DFT results

r2SCAN meta-GGA run on hexagonal ordered CdW₀.₅Mo₀.₅N₂ (P6̄m2) finished: volume = 11 Å³/atom
DFT (PBEsol) run on orthorhombic P₂SSe₂ (Immm) finished: volume = 19 Å³/atom
DFT (PBEsol) run on cubic InLa₃S (Pm3̄m) finished: volume = 32 Å³/atom
rSCAN run on AgPtSb (F-43m) finished: volume = 21 Å³/atom
SevenNet-0 (machine-learned potential) run on SnTaNbSO5 (Cm) finished: volume = 17 Å³/atom
BLYP run on rhombohedral VMgN₂ (R3̄m) finished: volume = 10 Å³/atom
PET-OMAD-S (machine-learned potential) run on Cu6Ga2N (Fm-3m) finished: volume = 12 Å³/atom
r2SCAN meta-GGA run on hexagonal AlTaZrC (P6₃mc) finished: volume = 16 Å³/atom
mBEEF run on tetragonal GaV₄Ge (P4/mmm), ε_biax = +2% in the (001) plane finished: volume = 14 Å³/atom
SevenNet-0 (machine-learned potential) run on orthorhombic NbTa₂CN₂ (Imm2) finished: volume = 12 Å³/atom
PBEsol+D3(BJ)-ATM run on tetragonal mercurous iodide (I4/mmm) finished: volume = 35 Å³/atom; vs experiment: volume 34.92 Å³/atom (150 K, diffraction)
DFT-LDA run on BaPdBiO6 (P312) finished: volume = 16 Å³/atom